Calculations on Al$_5$Ga$_2$P$_6$As (R3m) (at 4 GPa) with DFT-HSE06 yield a volume of 19.9 Å³ per atom.

With DFT-PBEsol, we obtain for CoPt$_2$Pd$_5$ (I4/mmm) a volume of 14.2 Å³ per atom.

Calculations on ZnPb$_4$S$_4$Se (R3m) with DFT-r2SCAN yield a volume of 25.3 Å³ per atom.

In the lab, PuB6 (Pm-3m) shows a volume of 10.14 Å³/atom (diffraction). With rVV10, we obtain for plutonium hexaboride (PuB$_6$) (P4/mmm) a volume of 9.9 Å³ per atom.

With DFT-HSE06, we obtain for IrCuZn$_6$ (Pmm2) a volume of 13.9 Å³ per atom.

With DFT-r2SCAN, we obtain for Ga3Al5PAs7 (Pm) (+1.6% uniaxial strain along [001]) a volume of 22.7 Å³ per atom.

With DFT-r2SCAN, we obtain for InAlAsSb (P2$_1$/m) a volume of 24.4 Å³ per atom.

Experimentally, C18H12N4 (P-1) has a volume of 11.19 Å³/atom (295 K, diffraction). Calculations on C$_{18}$H$_{12}$N$_4$ (P$\bar{1}$) with HSE06+D3 yield a volume of 10.8 Å³ per atom.